Calculated properties

DFT (PBEsol) gives CaZn2P2 [P-3m1] (-0.75% (11-20) biaxial strain) (remark: without LO-TO splitting) a highest-frequency Γ mode without LO–TO splitting of 303 cm-1. DFT (PBE) predicts that GeSi3 [P2/m] (+2.4% biaxial strain in the (001) plane) has a lowest zone-center optical phonon frequency (negative if imaginary) of 79.45 cm-1. GW (G0W0@PBE) gives hafnium germanate [P-4m2] a computed bandgap energy of 2.35 eV. PET-OMat-S (machine-learned potential) predicts that Al2PAs [R3m] (-1% (0001) biaxial strain) has a V/N of 21.8 Å^3/atom. DFT (PBEsol) predicts that HfTi2V2N5 [R-3m] (under uniaxial strain of -0.8% in the [0001] direction) has a V/N of 9.4 Å^3/atom. DFT (PBEsol) gives Ta3AlC2 [P63/mmc] (+2% (0001) biaxial strain) a unit-cell parameter a of 3.139 angstrom, a unit-cell edge length c of 18.84 angstrom, a ρ of 12.27 g/cm³, a mean nearest-neighbour distance of 2.303 angstrom, a shortest Al–neighbor distance in the first coordination shell of 2.845 angstrom and a longest Al bond length in the first coordination shell of 3.139 angstrom. In experiments on unstrained Ta3AlC2 (MAX phase, P63/mmc), a = 3.09, c = 19.15 Å. In experiments on unstrained Ta3AlC2 (P63/mmc), the density is 12.2 g/cm³ (theoretical density from lattice parameters). RPBE predicts that LaPdCu4 [R3m] has a density of states N(E) averaged over approximately E_F ± 0.2 eV of 0.505 states/eV per atom. Stillinger-Weber (force field) predicts that Hg3ZnS3Se [Pm] has a B_0 of 69 GPa. PET-MAD-S 1.6 (machine-learned potential) gives Ta2PbSiGe4 [P-42m] ((001)-plane biaxial strain: +2%, cell clamped out of plane) a strain energy E_s of 7.591 meV atom⁻¹ and a mean in-plane stress (negative in compression) of 2.247 GPa. r2SCAN meta-GGA gives SiTi [Fm-3m] a V/N of 16.5 Å^3/atom. PET-OMAD-S (machine-learned potential) predicts that AlInAs2 [P3m1] has a V/N of 23.7 Å^3/atom. DFT (PBEsol) gives lead metagermanate [Pm-3m] (under uniaxial strain of -2% in the [001] direction) a V/N of 11.3 Å^3/atom. In experiments on unstrained PbGeO3 (R-3), the volume is 17.08 Å³/atom (293 K, diffraction).